Calculated properties

formula  symmetry  system  functional  result  measured
FeGdNi4(221) surface  No. 65  -  r2SCAN  surface formation energy 2.1 J m-2  -
tetragonal AIS  -  -  the study of doping limits (r2SCAN, against HSE06's band edges)  Fermi-level limit for hole doping, measured upward from the top of the valence band 0.08 eV; n-type doping limit below the conduction band minimum -0.19 eV  -
Ir3Zn  No. 44  -  PBEsol  formation energy from the elements -0.1 eV atom⁻¹  -
CdMgO4Pb  No. 91  -  r2SCAN  computed Eg 1.2 eV  -
O6Rh2U  No. 136  -  HSE06  formation energy from the elements -2.0 eV atom⁻¹  -
Zr2FeCo3  R-3m  -  r2SCAN  Wulff shape elongation 1.002; particle flatness (Wulff model) 1; ⟨γ⟩_Wulff 2.32 J m-2; formation energy ΔEf for a 5 nm crystallite 0.036 eV atom⁻¹; sphericity of the Wulff shape 0.98  -
AlAuCd2S4  No. 42  -  DD-RSH-CAM with spin-orbit coupling  computed Eg 2.9 eV  -
Ge10Sc11  No. 139  -  r2SCAN+rVV10  volume per atom 19 Å3/atom  -
MgVO3  Cmcm  -  r2SCAN  mass per unit volume 2.96 g/cm3; formation energy with respect to competing phases -4 meV atom⁻¹; E_coh per atom 5.79 eV atom⁻¹  -
Ca2O6TiW  No. 14  -  r2SCAN+U  modulus of rigidity (G) 87 GPa; Young's modulus E 226 GPa  -
TcCd11As24  C222  (021) surface  r2SCAN  surface formation energy 0.6 J m-2  -
MnTeO3 (manganese tellurite)  No. 62  -  r2SCAN+U  mass per unit volume 5.83 g/cm3; formation energy with respect to competing phases 38 meV atom⁻¹  -
C3SiZr4  No. 194  Si self-interstitial (Si(i))  r2SCAN  ΔV on adding one Si atom 6.6 Å^3; change in total magnetic moment of the cell on adding one Si atom 0.00 Bohr magnetons  -
NiAs-type nickel bismuthide  -  -  PBEsol  formation energy from the elements -0.1 eV atom⁻¹  formation enthalpy = -7.41 kJ/mol (at 298 K, by solution calorimetry)
Cu2GeSe2Te  No. 44  -  HSE06  computed Eg 0.5 eV  -
TlNi2S2  I4/mmm  -  r2SCAN  modulus of rigidity (G) 19 GPa; Young's modulus E 50 GPa  -